{"compound": "Zr2SnO6", "space_group": "P-31m", "method": "HSE06", "calculated smallest direct gap [eV]": 4.40}
{"compound": "Ag2CdSnSeS3", "space_group": "Pc", "method": "HSE06", "calculated smallest direct gap [eV]": 1.47}
{"compound": "defect chalcopyrite CdAl2Te4", "space_group": "I-4", "method": "HSEsol", "calculated smallest direct gap [eV]": 2.54, "bandgap calculated with spin–orbit coupling (SOC) [eV]": 2.24, "density [g/cm³]": 5.07, "formation energy with respect to competing phases [meV atom⁻¹]": -24, "measured": "density 5.1 g/cm³ (defect chalcopyrite, structure assignment uncertain)"}
{"compound": "Ba11(CN2)2N6", "space_group": "Pnn2", "method": "HSE06", "calculated smallest direct gap [eV]": 1.60}
{"compound": "Bi3AlS6", "space_group": "Cmc21", "method": "HSE06", "calculated smallest direct gap [eV]": 2.37}
{"compound": "Na2TeO3", "space_group": "P-3", "method": "HSE06", "calculated smallest direct gap [eV]": 4.76, "bandgap calculated with spin–orbit coupling (SOC) [eV]": 4.57, "density [g/cm³]": 3.98, "formation energy with respect to competing phases [meV atom⁻¹]": 46}
{"compound": "ZnAl2Te4", "space_group": "I-4", "method": "HSE06", "calculated smallest direct gap [eV]": 2.53, "density [g/cm³]": 4.80, "formation energy with respect to competing phases [meV atom⁻¹]": -10, "measured": "density 4.95 g/cm³ (defect chalcopyrite (uncertain))"}
{"compound": "RaSi6N8", "space_group": "Imm2", "method": "r2SCAN", "calculated smallest direct gap [eV]": 4.21}
{"compound": "Bi2MgSnO6", "space_group": "P21/c", "method": "HSE06", "calculated smallest direct gap [eV]": 4.19}
{"compound": "NaPbF3", "space_group": "Pnma", "method": "HSE06", "calculated smallest direct gap [eV]": 5.85}
{"compound": "CaZn3Te4", "space_group": "I-42m", "method": "HSE06", "calculated smallest direct gap [eV]": 2.13, "bandgap calculated with spin–orbit coupling (SOC) [eV]": 1.86, "density [g/cm³]": 4.76, "formation energy with respect to competing phases [meV atom⁻¹]": 120}
{"compound": "MgCN2", "space_group": "R-3m", "method": "HSE06", "calculated smallest direct gap [eV]": 5.92}
{"compound": "LiAgHgI4", "space_group": "I-4", "method": "HSE06", "calculated smallest direct gap [eV]": 2.64, "bandgap calculated with spin–orbit coupling (SOC) [eV]": 2.33}
{"compound": "Al3BC3", "space_group": "P63/mmc", "method": "HSE06", "calculated smallest direct gap [eV]": 3.22}
{"compound": "calcium-ferrite-type CaGa2O4", "method": "HSEsol", "calculated smallest direct gap [eV]": 5.38, "density [g/cm³]": 5.78, "formation energy with respect to competing phases [meV atom⁻¹]": -1}
{"compound": "Cs3VF8", "space_group": "P63mc", "method": "r2SCANh", "calculated smallest direct gap [eV]": 2.59, "bandgap calculated with spin–orbit coupling (SOC) [eV]": 2.56, "density [g/cm³]": 4.34, "formation energy with respect to competing phases [meV atom⁻¹]": 9}
{"compound": "CuAlTe2", "space_group": "I-42d", "method": "HSE06", "calculated smallest direct gap [eV]": 2.21, "bandgap calculated with spin–orbit coupling (SOC) [eV]": 2.00, "measured": "band gap 2.18 eV (single crystal, 80 K, absorption edge from transmission and reflection), band gap 2.06 eV"}
{"compound": "silver gallium ditelluride", "space_group": "I-42d", "method": "HSE06", "calculated smallest direct gap [eV]": 1.19, "bandgap calculated with spin–orbit coupling (SOC) [eV]": 0.97, "density [g/cm³]": 5.82, "formation energy with respect to competing phases [meV atom⁻¹]": -61, "measured": "band gap 1.32 eV (chalcopyrite, 298 K, direct), band gap 1.35 eV (chalcopyrite), density 6.05 g/cm³ (chalcopyrite, X-ray)"}
{"compound": "samarium digermanate", "space_group": "C2/m", "method": "HSE06", "remark": "4f levels left out", "calculated smallest direct gap [eV]": 5.77, "bandgap calculated with spin–orbit coupling (SOC) [eV]": 5.77}
{"compound": "ZnInGaSe4", "space_group": "I-4", "method": "r2SCANh", "calculated smallest direct gap [eV]": 2.33, "bandgap calculated with spin–orbit coupling (SOC) [eV]": 2.20, "density [g/cm³]": 5.17, "formation energy with respect to competing phases [meV atom⁻¹]": 0}
{"compound": "BeSnAsP", "space_group": "Cc", "method": "HSE06", "calculated smallest direct gap [eV]": 1.54, "bandgap calculated with spin–orbit coupling (SOC) [eV]": 1.33, "density [g/cm³]": 4.65, "formation energy with respect to competing phases [meV atom⁻¹]": 10}
{"compound": "CdSb2O6", "space_group": "P-31m", "method": "HSE06", "calculated smallest direct gap [eV]": 3.97, "bandgap calculated with spin–orbit coupling (SOC) [eV]": 3.62, "density [g/cm³]": 6.47, "formation energy with respect to competing phases [meV atom⁻¹]": -66, "measured": "band gap 3.48 eV (powder, diffuse reflectance)"}
{"compound": "silver tetrathioarsenate", "space_group": "Pmn21", "method": "HSE06", "calculated smallest direct gap [eV]": 1.75}
{"compound": "CaZr4O9", "space_group": "P4/n", "method": "HSE06", "calculated smallest direct gap [eV]": 5.54, "bandgap calculated with spin–orbit coupling (SOC) [eV]": 5.28, "density [g/cm³]": 5.41, "formation energy with respect to competing phases [meV atom⁻¹]": 61}
{"compound": "rock-salt BaO", "space_group": "Fm-3m", "method": "r2SCAN0", "calculated smallest direct gap [eV]": 4.23, "density [g/cm³]": 6.06, "formation energy with respect to competing phases [meV atom⁻¹]": -532, "measured": "smallest direct gap 3.98 eV (NaCl type, single crystal, 2 K, direct gap at X point), density 6.001 g/cm³ (rock salt, 296 K, X-ray density)"}
{"compound": "ordered Ta0.5Nb0.5O2", "space_group": "C2/m", "method": "HSE06", "calculated smallest direct gap [eV]": 1.47, "density [g/cm³]": 6.93}
{"compound": "chalcopyrite zinc germanium diphosphide", "space_group": "I-42d", "method": "HSE06+D3", "calculated smallest direct gap [eV]": 1.97, "bandgap calculated with spin–orbit coupling (SOC) [eV]": 1.86, "density [g/cm³]": 4.28, "formation energy with respect to competing phases [meV atom⁻¹]": -50, "measured": "smallest direct gap 2.37 eV (chalcopyrite, 300 K, A transition, pseudodirect material), band gap 2.2 eV, density 4.17 g/cm³ (chalcopyrite)"}
{"compound": "NaSm3Ti2Sb2O14", "space_group": "P2/c", "method": "HSE06", "remark": "4f levels left out", "calculated smallest direct gap [eV]": 4.05, "bandgap calculated with spin–orbit coupling (SOC) [eV]": 4.02}
{"compound": "CuPt-ordered GaAlAs2", "space_group": "R3m", "method": "r2SCANh", "calculated smallest direct gap [eV]": 1.86, "bandgap calculated with spin–orbit coupling (SOC) [eV]": 1.75, "density [g/cm³]": 4.51, "formation energy with respect to competing phases [meV atom⁻¹]": 4}
{"compound": "In3Sb5O12", "space_group": "I-43m", "method": "HSE06", "calculated smallest direct gap [eV]": 3.55}
{"compound": "LuCuO2", "space_group": "R-3m", "method": "HSE06", "calculated smallest direct gap [eV]": 4.08}
{"compound": "barium magnesium tantalum oxide", "space_group": "P63/mmc", "method": "HSE06", "calculated smallest direct gap [eV]": 5.18, "density [g/cm³]": 7.31, "formation energy with respect to competing phases [meV atom⁻¹]": 26, "measured": "Ba3MgTa2O9 (1:2 ordered hexagonal perovskite, P-3m1): density 7.636 g/cm³ (theoretical density from lattice parameters)"}